Calculated properties

PtAs2 [Pa-3] was studied in DFT-PBE, where its formation enthalpy equals -0.49 eV atom⁻¹. In the lab, it shows a formation enthalpy of -175.7 kJ/mol (powder, 298 K, torsion effusion decomposition pressures).
Within DFT-PBE, a V(In)^0 center (site 1 of 4) in ordered InAl0.75Ga0.25Se3 [R3] (40-atom simulation cell) (remark: doubtful: the moment doesn't fit the electron count, so bands are partly filled on this k-mesh) is found to have a net spin magnetic moment per cell of 1.384 μB and a maximum local spin moment of 0.146 μB.
CoCuAl2 [Pmn21] was studied in PET-OMat-S (machine-learned potential) (remark: without LO-TO splitting), where its top zone-centre optical mode equals 370 cm⁻¹.
A neutral Te vacancy (site 2 of 2) in Cd2Zn3S3Te2 [R3m] (30-atom cell, from the pure elements) was studied in r²SCAN+D3(BJ)-ATM (remark: doubtful: it includes the strain energy of another functional's geometry), where its energy of formation equals 3.35 eV.
Within DFT (r2SCAN), a B(C) center in TaWCN [Pmm2] (1 out of 8) (remark: doubtful: it includes the strain energy of another functional's geometry) is found to have a substitution energy E_sub of 0.90 eV.
Within PET-OMat-S (machine-learned potential), IrBi2(010) [P21/c] (slab thickness = 13.6 Å) is found to have a γ_surf of 0.63 J/m2.
hcp platinum [P63/mmc] was studied in DFT (r2SCAN) (remark: doubtful), where its density of states within about 0.4 eV of the Fermi energy equals 1.484 states/eV per atom.
Within hybrid DFT (HSE06), a Cl(S) center in rock-salt strontium monosulfide [Fm-3m] (1 out of 16) is found to have a theoretical maximum bandgap in the neighbourhood of the Fermi energy of 3.118 eV, a theoretical HOMO-LUMO gap of 0.000 eV, a net spin magnetic moment per cell of 1 μB and a maximum local spin moment of 0.017 μB. In experiments on undoped SrS (Fm-3m), the band gap is 4.1 eV (298 K).
Within DFT-PBEsol, a neutral Sc vacancy in ScNi2 [Fd-3m] (24-atom cell, Ni-rich) is found to have an energy of formation of 0.49 eV.
A freestanding sheet of ScInSb4Se8Br2 was studied in DFT-PBEsol, where its ionization energy equals 5.47 eV.
An In(Pb) center (next to 6 Se) in ordered PbSe0.75S0.25 [Pm-3m] (1 out of 16) was studied in RPBE (remark: doubtful), where its net spin magnetic moment per cell equals 0.407 μB and its maximum local spin moment equals 0.089 μB.
PbSbAsO6(11-20) [P312] (slab thickness = 10.4 Å) was studied in DFT-PBE, where its γ_surf equals 0.72 J/m2.
Cd2ZnSSe2(010) [Cm] (slab thickness = 8.4 Å) was studied in RPBE, where its ionization energy equals 5.75 eV.
A N(O) center (next to 2 Ge and 1 Zr) in Zr2TiGeO8 [Pmmm] (1 out of 24) was studied in DFT-PBE, where its substitution energy E_sub equals 4.42 eV.
A H(i)^0 center in body-centered cubic trisilver phosphate (32-atom simulation cell) was studied in revPBE+D3(BJ) (remark: doubtful: the moment doesn't fit the electron count, so bands are partly filled on this k-mesh), where its net spin magnetic moment per cell equals 0.547 μB and its maximum local spin moment equals 0.084 μB.
A Si(Cr)^0 center in hexagonal chromium disilicide (27-atom simulation cell) was studied in DFT-PBE, where its theoretical HOMO-LUMO gap equals 0.000 eV.
Within hybrid DFT (HSE06), ZnInAlO4(11-20) [R3m] (slab thickness = 8.2 Å) is found to have a theoretical E_g of 3.16 eV.
TlAlPAs(11-20) [P3m1] (slab thickness = 10.3 Å) was studied in hybrid DFT (HSE06), where its theoretical E_g equals 1.16 eV.
Within DFT (LDA), a V(Sn)^0 center (next to 3 S and 3 Te) in ordered SnSSe0.5Te0.5 [P3m1] (24-atom simulation cell) is found to have a density of states within about 0.4 eV of the Fermi energy of 0.270 states/eV per atom.
Fe2Ni3 [C2/m] was studied in DFT-PBEsol, where its density of states within about 0.2 eV of the Fermi energy equals 0.927 states/eV per atom, its DOS spin polarization near E_F equals -63.83 % and its maximum local spin moment equals 2.574 μB.
A Ge(As) center in trisilver arsenate [P-43n] (1 out of 4) was studied in DFT-PBE (remark: doubtful), where its substitution energy E_sub equals -0.20 eV.
Within DFT (LDA), lead(IV) fluoride [I4/mmm] (remark: doubtful) is found to have a hole eff. mass (directional harmonic avg.) of 3.663 m_e.
Within DFT (LDA), Sc4O3Se2S(100) [C2] (slab thickness = 13.2 Å) (remark: doubtful: the cells may differ in a second way, such as a distortion that only some of them made, so their differences needn't come from the stated change) is found to have an E_vac − E_CBM of 4.21 eV.
Within DFT (LDA), a V(Sb)^0 center (site 2 of 2) in GeSb2Se4 [R3m] (28-atom simulation cell) is found to have a theoretical maximum bandgap in the neighbourhood of the Fermi energy of 0.250 eV and a theoretical HOMO-LUMO gap of 0.000 eV.
Within DFT-PBE, PdPt3 [Pm-3m] is found to have an atomic volume of 15.5 Å3/atom.
B1 caesium iodide was studied in PBE+D4, where its atomic volume equals 57.7 Å3/atom. Measurements on CsI (Pm-3m) find a volume of 47.62 Å³/atom (diffraction).
A freestanding sheet of 3R-moly disulfide (2 monolayers) was studied in r²SCAN+D3(BJ), where its cleavage energy E_cl equals 0.46 J/m2.
Within DFT-PBEsol, Ga2Al2P3As [Cm] is found to have a hole eff. mass (directional harmonic avg.) of 0.209 m_e.
Within DFT (LDA), CaHfSi2(010) [Amm2] (slab thickness = 8.0 Å) is found to have a mean nearest-neighbor separation of 2.592 Å, a geometric slab thickness excluding atomic radii of 6.739 Å and a closest atom–atom distance of 2.367 Å.
Within DFT-PBE, a neutral Ti vacancy (site 2 of 2) in Pb3ZrTi2O9 [P4mm] (30-atom cell, from the pure elements) is found to have an energy of formation of 12.78 eV.
hcp elemental rhodium(10-11) (slab thickness = 10.3 Å) was studied in PET-OMat-S (machine-learned potential), where its γ_surf equals 2.12 J/m2.
Within DFT-PBEsol, a freestanding sheet of Al3BN4 (remark: doubtful: it includes the strain energy of another functional's geometry) is found to have an enthalpy of mixing from the two-dimensional end members BN and AlN of the same structure type of 192.9 meV atom⁻¹.